DFT results

compound  symmetry  functional  theoretical energy gap [eV]  lab value
titanium trisulfide  P2₁/m, monoclinic  hybrid DFT (HSE06)  1.08  band gap = 0.9 eV (77 K, photocurrent spectroscopy)
NaNbTe₂  P6₃/mmc, hexagonal  hybrid DFT (HSE06)  0.87  -
GaBP2  R3m  hybrid DFT (HSE06)  1.16  -
Lu2CdTe4  Fd-3m  hybrid DFT (HSE06)  0.68  -
Zn₄TiSnO₈  Pmc2₁, orthorhombic  PBE0  4.15  -
CuC₄N₃  Pmn2₁, orthorhombic  hybrid DFT (HSE06)  3.55  -
ZnGe₂P₂Se₂  Pm, monoclinic  hybrid DFT (HSE06)  0.41  -
ZrSn₂SeS₅  P3m1, trigonal  hybrid DFT (HSE06)  1.18  -
LiWO3(OH)·H2O  P21  hybrid DFT (HSE06)  3.79  -
Ge₂ON₂  Cmc2₁, orthorhombic  hybrid DFT (HSE06)  4.50  -
Lu2CBr2  R-3m  hybrid DFT (HSE06)  1.62  -
scandium oxyhydroxide  Cmc2₁, orthorhombic  r2SCAN+D4  5.01  -
Ru₂TiSb  I4/mmm, tetragonal  DFT (r2SCAN)  0.00  -
PaPtP  P6̄m2, hexagonal  DFT (PBE)  0.00  -
BaZnOTe  R3m, rhombohedral  DD-r2SCANH with spin-orbit coupling  3.14  -
Mg₆COF₆  Fm3̄m, cubic  GW (G₀W₀@r2SCAN)  4.09  -